When WRu₃Si₄ [R3] (applied [112̄0]–[11̄00] shear of +1.5%) is calculated with GAM, the mean density of states in a window of roughly ±0.2 eV centred on EF is 0.534 states/eV per atom, the E(ε) − E(0) is 1.395 meV/atom and the τ is 2.307 GPa.
When rock-salt InAs [Fm-3m] (+1% biaxial strain in the (001) plane) is calculated with HSE06, the mean density of states in a window of roughly ±0.2 eV centred on EF is 0.500 states/eV per atom, the average Fermi velocity is 8.734 10⁵ m/s, the E(ε) − E(0) is 2.428 meV/atom and the average in-plane stress (tensile positive) is 1.637 GPa.
We ran LAK on Hf₃Si₂ [P4/mbm] ((110) biaxial strain, ε = -2%) and found that its mean density of states in a window of roughly ±0.2 eV centred on EF is 0.586 states/eV per atom.
We ran SG4 on Hf2ZrRh [P4/mmm] (-1.6% uniaxial strain along [110]) and found that its mean density of states in a window of roughly ±0.2 eV centred on EF is 0.895 states/eV per atom, its average Fermi velocity is 3.536 10⁵ m/s, its E(ε) − E(0) is 2.265 meV/atom and its tension-positive uniaxial stress is -2.236 GPa.
When VRhZn [P4/nmm] ((001) biaxial strain, ε = -1%) is calculated with r²SCAN+D3(BJ)-ATM (remark: doubtful: the average over energy may be far from the value at the Fermi level itself, and can even change the other way), the mean density of states in a window of roughly ±0.2 eV centred on EF is 0.608 states/eV per atom.
We ran r2SCAN on MnFeAl2 [Fm-3m] and found that its mean density of states in a window of roughly ±0.2 eV centred on EF is 0.756 states/eV per atom, its average Fermi velocity is 3.684 10⁵ m/s, its spin polarization around the Fermi energy is -60.12 % and its largest atomic spin magnetic moment is 3.423 Bohr magnetons.
When ZrSe [P4/nmm] (on the lattice of ZrS) is calculated with WC, the mean density of states in a window of roughly ±0.2 eV centred on EF is 0.639 states/eV per atom.
When LaAuCuGa [R3m] (same cell size and shape as LaNiCuGa) is calculated with PBEsol, the mean density of states in a window of roughly ±0.2 eV centred on EF is 0.666 states/eV per atom, the average Fermi velocity is 4.078 10⁵ m/s, the free-carrier plasma energy averaged over all directions is 4.706 eV, the intraband plasma frequency ωp (E ∥ ab) is 5.324 eV, the ħω_p,c is 3.121 eV and the (ρλ)_avg over directions is 12.01 10⁻¹⁶ Ω m².
We ran r²SCAN+D3(BJ) on SrZnAgSn2 [I-4m2] and found that its mean density of states in a window of roughly ±0.2 eV centred on EF is 0.218 states/eV per atom.
We ran PBEsol on Ba2ScTiO6 [Fm-3m] and found that its mean density of states in a window of roughly ±0.2 eV centred on EF is 0.675 states/eV per atom.
When HfCoZn [Cmcm] is calculated with rev-vdW-DF2, the mean density of states in a window of roughly ±0.2 eV centred on EF is 0.546 states/eV per atom.
When Zr₄CN₃ [R3̄m] (applied [0001]–[11̄00] shear of +1.5%) is calculated with SCAN+rVV10, the mean density of states in a window of roughly ±0.2 eV centred on EF is 0.293 states/eV per atom.
We ran r2SCAN on TlPd5As [P4/mmm] (on the lattice of CdPd5As) and found that its mean density of states in a window of roughly ±0.2 eV centred on EF is 0.152 states/eV per atom.
When TaNb₃Ni₂ [Amm2] ((100) biaxial strain, ε = -0.8%) is calculated with BEEF-vdW, the mean density of states in a window of roughly ±0.2 eV centred on EF is 0.855 states/eV per atom, the E(ε) − E(0) is 0.985 meV/atom and the average in-plane stress (tensile positive) is -1.076 GPa.
When Li₃Tl [Fm3̄m] is calculated with PBEsol+SOC, the mean density of states in a window of roughly ±0.2 eV centred on EF is 0.392 states/eV per atom and the average Fermi velocity is 7.913 10⁵ m/s.
As measured, TiAu (Pmma) has an ordered moment of 0.15 μB (for Ti, at 2 K, by neutron diffraction, on a polycrystal). We ran rVV10 on B19 TiAu martensite and found that its mean density of states in a window of roughly ±0.2 eV centred on EF is 0.926 states/eV per atom, its average Fermi velocity is 2.921 10⁵ m/s, its spin polarization around the Fermi energy is 23.26 % and its largest atomic spin magnetic moment is 0.693 Bohr magnetons.